First-principles data

Q: What does r2SCAN meta-GGA give for Ca2YFe3O8 (calcium yttrium iron oxide) (space group P4/mmm)?
A: The magnetic moment is 0.00 μB/atom.

In experiments on AlSb (F-43m), the volume is 28.86 Å³/atom (diffraction).
Task: estimate the PET-MAD-S 1.6 (machine-learned potential) result for AlSb (aluminum antimonide) (space group P63/mmc).
Answer: volume 23.4 Å³/atom

Task: estimate the GGA-PBE result for ZrSiGe2 (space group Amm2).
Answer: transverse speed of sound in a polycrystal 2.630 km/s and elastic Debye temperature 316.6 K

Task: estimate the GGA-PBEsol result for O6SiZn2Zr (space group R3).
Answer: volume 10.1 Å³/atom

Task: estimate the HSE06@PBE result for Cs2AgSbCl6 double perovskite (space group Fm-3m) (+3.6% shear strain between [110] and [001]).
Answer: theoretical band gap 2.14 eV

Q: What does GGA-PBEsol give for a freestanding sheet of CaAl2S4 (calcium aluminum sulfide)?
A: The electron affinity is 3.69 eV.

Q: What does SevenNet-0+D3(BJ) (machine-learned potential) give for GeHgNa2O4 (space group Pmm2) (at 4.5 GPa)?
A: The volume is 11.5 Å³/atom.

Task: estimate the r2SCAN meta-GGA result for As2Ga6PSb3 (space group P3m1).
Answer: volume 25.3 Å³/atom

Task: estimate the GGA-PBE result for Ta3V7P6 (tantalum vanadium phosphide) (space group P-62m).
Answer: lattice constant a 7.120 Å and lattice constant c 4.870 Å

Q: What does rSCAN give for SbSe5Ta (space group I4mm) (remark: doubtful: it includes the strain energy of another functional's geometry)?
A: The formation energy is 0.02 eV/atom.

Q: What does GGA-PBEsol give for ordered Al0.75In0.25N (space group Cm) (uniaxial strain ∥ [010]: +1.5%)?
A: The volume is 11.7 Å³/atom.

Task: estimate the WC result for a freestanding sheet of GeTe.
Answer: theoretical band gap 0.82 eV

Task: estimate the GGA-PBEsol result for Si5Ge2Sn3 (space group R3m) (at 6 GPa).
Answer: lattice constant a 3.971 Å, lattice constant c 49.58 Å, density 4.721 g/cm³, mean distance to the nearest neighbour 2.403 Å, shortest distance from Ge to its first shell of neighbours 2.390 Å and longest distance from Ge to its first shell of neighbours 2.577 Å

Q: What does HSE06@PBE give for ZnPdO2 (zinc palladium oxide) (space group Pmna) (biaxial ε∥ = -2%, (010) plane)?
A: The theoretical smallest direct gap is 2.847 eV.

Q: What does GGA-PBE give for ordered AlP0.5As0.5 (space group P-4m2) (biaxially strained by +2.4% in the (001) plane, cell otherwise fixed)?
A: The static dielectric constant is 11.5.

Q: What does HSE03 give for Pb2ScTaO6 (space group P4/mmm)?
A: The theoretical band gap is 2.89 eV.

Task: estimate the r2SCAN+rVV10 result for Ti2CdPb intermetallic (space group Pmmm) (biaxial ε∥ = -1.5%, (001) plane).
Answer: volume 18.8 Å³/atom

Q: What does GGA-PBEsol give for LiVS2 (lithium vanadium sulfide) (space group C2/m)?
A: The formation energy is -1.17 eV/atom.

Task: estimate the GGA-PBEsol result for Sr2HfSnO6 (space group I4/m).
Answer: electron effective mass 0.37 m_e

Q: What does PBE0 give for Sn5O6 (tin oxide) (space group P21/c)?
A: The theoretical band gap is 3.15 eV.

Experiment gives ZrO2 (tetragonal, P42/nmc) at ambient pressure a highest zone-centre phonon of 648 cm⁻¹ (powder, Raman spectroscopy).
Task: estimate the r2SCAN meta-GGA result for ZrO2 (space group P42/nmc) (at 6 GPa) (remark: without LO-TO splitting).
Answer: highest zone-center phonon 675 cm-1

Task: estimate the PBE+U result for LiInHf2O6 (space group R3).
Answer: theoretical band gap 4.08 eV

Task: estimate the vdW-DF-C09 result for TaNiAl2 (space group I-4m2) (remark: doubtful: it includes the strain energy of another functional's geometry).
Answer: formation energy -0.20 eV/atom

Task: estimate the GGA-PBEsol result for WVS4 (tungsten vanadium sulfide) (space group P-6m2).
Answer: magnetic moment 0.11 μB/atom